Simulation summary

compound; symmetry; system; theory; theoretical Eg [eV]; measured
AuBiO2; P2_1/m, No. 11; (001) surface, 11.8 Å thick film; PBEsol; 1.36; -
CeCoC2; Cc; -; HSE06; 0.00; -
ordered Ba0.5Ca0.5; P4/nmm, No. 129; (101) surface, 8.3 Å thick film; LDA; 0.00; -
LaAgS2O8; P-3m1, No. 164; -; HSE06; 5.65; -
Nb2RhCo; P4/mmm, No. 123; (110) surface, 4.0 Å thick film; HSE06; 0.00; -
TaSe2; Cmce; sheet, 2 layers; HSE06+D3(BJ); 0.00; bulk TaSe2 (2H, P63/mmc): band gap 0 eV (a metal, no gap)
Sn5Te6; C2/m; (110) surface, 12.4 Å film; r2SCAN; 0.00; -
TaPd3; Pmmn, No. 59; (100) surface, 11.3 Å thick film; HISS; 0.00; -
Rb2LiIrH6; P-3m1, No. 164; (11-20) surface, 8.9 Å thick film; HSE06; 3.11; -
Pd2AuCu2; Cmcm, No. 63; -; rVV10; 0.00; -
Y2Cu2Ga; Cmmm, No. 65; (110) surface, 3.9 Å thick film; optPBE-vdW; 0.00; -
BaSrCdAs2; Cmc2_1, No. 36; (100) surface, 4.5 Å thick film; HSE06; 1.36; -
LuSbI6; C2, No. 5; isolated sheet, number of layers: 3; HISS; 3.48; -
In3Al2PAs4; Imm2; (100) surface, 4.1 Å film; N12-SX; 2.37; -
Ti3Sn; Pm-3m, No. 221; -; LDA; 0.00; -
TaCu5; P4/mmm, No. 123; (101) surface, 5.2 Å thick film; HSE06; 0.00; -
Ta6W5Al; Immm; (001) surface, 13.6 Å film; r2SCAN; 0.00; -
lanthanum lutetium oxide; P6_3/mmc, No. 194; (11-20) surface, 3.8 Å thick film; HSE06; 4.24; LaLuO3 (Pnma): optical gap 5.6 eV (at an unstated temperature, on a single crystal)
IrAlO4; Cmmm, No. 65; (100) surface, 9.3 Å thick film; HSE06; 0.00; -
Hf2VC3; I4/mmm, No. 139; (110) surface, 9.0 Å thick film; optB88-vdW; 0.00; -
LaNi2SnP; P4/nmm, No. 129; -; LDA; 0.00; -
Hf6Sn2Ge; -; slab model of the (10-10) surface, thickness t ≈ 13 Å (ordered-cell indices); HSE06; 0.00; -
copper indium telluride; Fdd2, No. 43; -; CAM-B3LYP; 3.41; CuInTe2 (I-42d): band gap 0.95 eV
Y4PtIn3; P4/mmm, No. 123; (110) surface, 5.0 Å thick film; HSE06; 0.00; -